With r2SCAN+rVV10, we obtain for La₃AlSe₂ in Immm, #71 a C44 of 22.2 GPa, a C55 of 68.1 GPa and a C66 of 20.6 GPa.

With r²SCAN, we obtain for Cu₅O₄(PO₄)₂ in P1̄, #2 a VB1–VB2 splitting in the spin channel of the VBM of 0.12 eV.

With r2SCAN+U, we obtain for Fe₃O₂F₄ in P1, #1 a first-neighbor distance r(Fe–O) of 1.85 angstrom and a first-neighbor distance r(Fe–F) of 1.98 angstrom.

With r²SCAN, we obtain for ZrCu₄Ga in F4̄3m, #216 a C11 of 148 GPa, a C12 of 146 GPa and a C44 of 62.9 GPa.

Calculations on PmScNpO₆ in P3̄1c, #163 with r²SCAN yield a total magnetic moment μ_tot excluding 4f electrons of 1 μB per formula unit and a magnetization excluding 4f moments of 0.090 T.

Calculations on CoPdTe4 in C2/m with r2SCAN+rVV10 yield a ρλ product along the least favorable axis of 33.6 ×10⁻¹⁶ Ω m².

With r2SCAN+U, we obtain for SrLaMnO₄ in I4mm, #107 a first-neighbor distance r(Mn–O) of 1.93 angstrom, a first-neighbor distance r(La–O) of 2.33 angstrom and a first-neighbor distance r(Sr–O) of 2.44 angstrom.

With r2SCAN+U, we obtain for NaYNiWO6 in P21 a shear modulus μ of 72.0 GPa, a modulus of elasticity of 186 GPa, a Poisson ratio (ν) of 0.29, a calculated density of 6.60 g/cm³, a bulk modulus of 150 GPa and an A^U of 0.04.

Calculations on Sr₂Pt₂GaSn₃ in Cm, #8 with r²SCAN yield an atomic volume of 24.3 Å³ per atom.

With r2SCAN+rVV10, we obtain for NaGeCl₃ in P2₁/c, #14 an E_f of -1.41 eV atom⁻¹.

With r²SCAN, we obtain for TaNbCo in Fmmm, #69 a density of electronic states at ε_F of 0.79 per eV per atom.

With HSE, we obtain for NaScPuCl₆ in P3̄1c, #163 a computed lowest direct bandgap of 1.07 eV.

Calculations on AgGaSn₃ in C2/m, #12 with r²SCAN yield an ε_2 at 0.5 eV excluding the intraband (Drude) term of 104, an ε_2 at 0.75 eV excluding the intraband (Drude) term of 81, an ε_2 at 1 eV excluding the intraband (Drude) term of 71, an ε_2 at 1.25 eV excluding the intraband (Drude) term of 54, an ε_2 at 1.5 eV excluding the intraband (Drude) term of 43 and an ε_2 at 2 eV excluding the intraband (Drude) term of 27.

With HSE, we obtain for Ba5Pt2GaO11 in Pnma a computed band-gap energy of 0.76 eV.

With r²SCAN, we obtain for SrCuVSe3 in P21/m a mean Bader basin volume V_Bader of Sr of 19.0 Å³, a mean Bader basin volume V_Bader of Cu of 13.0 Å³, a mean Bader basin volume V_Bader of V of 11.2 Å³ and a mean Bader basin volume V_Bader of Se of 29.8 Å³.

Calculations on Sc₁₂MgAl₃ in P4/mmm, #123 with r²SCAN yield a d ln μ/d ln V of the magnetic moment μ of 0.58 and a bulk modulus of 61.5 GPa.

With r2SCAN+U, we obtain for Ag₃UI₂Cl₆ in C2/m, #12 an electron effective mass of 17.00 mₑ.

With HSE, we obtain for LaSnH in Cmcm, #63 a computed E_gap with SO coupling of 0.00 eV.

With r²SCAN, we obtain for ZrRuIrSn in I4̄m2, #119 (remark: metallic, and in good metals electrons carry most of the heat) a ratio of bulk to shear moduli (K/G) of 2.18, a longitudinal sound velocity of 5.25 km s⁻¹, a shear wave velocity of 2.80 km s⁻¹, a Debye sound velocity v_D of 3.13 km s⁻¹, a Debye characteristic temperature of 363 K and a minimum lattice thermal conductivity of 0.92 W/mK.

With r²SCAN, we obtain for CsK2IrH6 in Fm-3m a first-neighbor distance r(Ir–H) of 1.66 angstrom, a first-neighbor distance r(Cs–H) of 2.70 angstrom and a first-neighbor distance r(K–H) of 3.12 angstrom.

With r²SCAN, we obtain for VMnRuGa in P4mm, #99 a V 3d contribution to N(E_F) in states per eV per V atom of 0.84, a Mn 3d contribution to N(E_F) in states per eV per Mn atom of 0.61, a Ru 4d contribution to N(E_F) in states per eV per Ru atom of 0.76, a Ga 4s contribution to N(E_F) in states per eV per Ga atom of 0.028 and a Ga 4p contribution to N(E_F) in states per eV per Ga atom of 0.16.

With HSE, we obtain for TiV₁₅O₂₄ in P1, #1 a computed band-gap energy of 0.82 eV.

Calculations on Ag2HgSnTe3S in Cm with r2SCAN+rVV10 shifted to the HSE06 gap yield a n (λ = 589 nm, E at 4° to a) of 2.88, a n(589 nm) nearly ⊥ ab of 3.28 and an index of refraction along b at a wavelength of 589 nm of 3.38.

With r2SCAN shifted to the HSE06 gap, we obtain for Al₂AmS₄ in Cccm, #66 a n_a(589 nm) of 2.35, an index of refraction along b at a wavelength of 589 nm of 2.36 and a n (E ∥ c, λ = 589 nm) of 2.34.

With r2SCAN+rVV10, we obtain for C11H8N2 in Cc a m_e* (DOS) of 7.1 mₑ, an effective density of states at the conduction band edge at room temperature of 4.7e+20 cm^-3, an energy offset of the second conduction band from the first of 0.00 eV, an effective hole mass of 6.0 mₑ, a valence band DOS mass of 6.7 mₑ and a N_v at room temperature of 4.4e+20 cm^-3.

With HSE, we obtain for BaMnRuAs2 in I-4m2 a computed band-gap energy of 0.00 eV.

With GW (G₀W₀@r2SCAN), we obtain for CuPt-ordered Ga₂AsP in R3m, #160 a computed lowest direct bandgap of 2.04 eV, a Z_VBM of 0.78, a quasiparticle weight at the conduction band minimum of 0.79, a computed E_gap with SO coupling of 1.95 eV and a computed lowest direct energy gap with spin–orbit effects of 1.95 eV. Experimentally, Ga2AsP (alloy, F-43m) has a band gap of 2.0 eV (300 K). Experimentally, GaP0.5As0.5 (alloy, F-43m) has a smallest direct gap of 2.04 eV (polycrystal, 1e+17 carriers per cm³, 300 K, electroreflectance).

Calculations on β-ReO₂ with r²SCAN yield a pressure derivative of the band gap of -8.2 meV/GPa, a computed derivative of the band gap with respect to ln V of 2.39 eV, a computed volume deformation potential of the minimum direct band gap of 1.61 eV, a d ln μ/d ln V of the magnetic moment μ of 2.71 and a bulk modulus of 291 GPa.

With r²SCAN, we obtain for Y₃Ag₂Zn₂ in C2/m, #12 a real permittivity ε′ at 633 nm of -2.3 and an ε_2 at 633 nm of 15.

Calculations on Ca₃Zn₄Si₄ in Immm, #71 with r²SCAN yield a compression modulus of 69 GPa.

Calculations on La₄NiIr₃ in Pmm2, #25 with r²SCAN yield an absorption cross section per unit volume of a small sphere in water from 400 to 700 nm of 12 μm²/μm³ and an absorption cross section per unit volume of a small sphere in water from 700 to 1350 nm of 3.5 μm²/μm³.

With r2SCAN+rVV10 shifted to the HSE06 gap, we obtain for Cs₃LaNp₂Se₆ in C2/m, #12 an index of refraction at 589 nm for light polarized perpendicular to the ab-plane of 2.30, a n_a(589 nm) of 2.81 and an index of refraction along b at a wavelength of 589 nm of 2.81.